Computed values

formula & symmetry & functional & remark & theoretical energy gap [eV] & lab value \\
\hline
C6H5N2O6Rb & P21/c & r2SCAN+rVV10 & - & 2.19 & - \\
Ho2MgGe2 & P4/mbm & HSE06 & 4f levels left out & 0.00 & - \\
TbHoO2Br2 & P4mm & HSE06 & 4f levels left out & 5.57 & - \\
chalcopyrite silver aluminum ditelluride & - & GW (G₀W₀@r2SCAN) & - & 2.31 & band gap 2.35 eV \\
Li3AgO3 & P42/mnm & HSE06 & - & 2.85 & - \\
NiCrTe2 & P21/c & HSE06 & - & 0.00 & - \\
Ba3MgUS6 & R-3c & HSE06 & - & 2.29 & - \\
KNa2ZnF5 & Immm & HSE06 & - & 6.86 & - \\
BaY2In3 & P4/mmm & r²SCAN & - & 0.00 & - \\
double perovskite tricalcium tellurate & - & GW (G₀W₀@r2SCAN) & - & 6.33 & - \\
KPdZrF7 & Pnna & HSE06 & - & 4.05 & - \\
NiSnPoO & P4/nmm & HSE06 & - & 0.00 & - \\
YRhIn4Ga & P4/mmm & r²SCAN & - & 0.00 & - \\
Ba2TbO3Cl & P4/nmm & r²SCAN & 4f levels left out & 3.74 & - \\
Ag3PtRh3O8 & C2/m & r²SCAN & - & 0.82 & - \\
CsMn5Se8 & C2/m & r²SCAN & - & 0.00 & - \\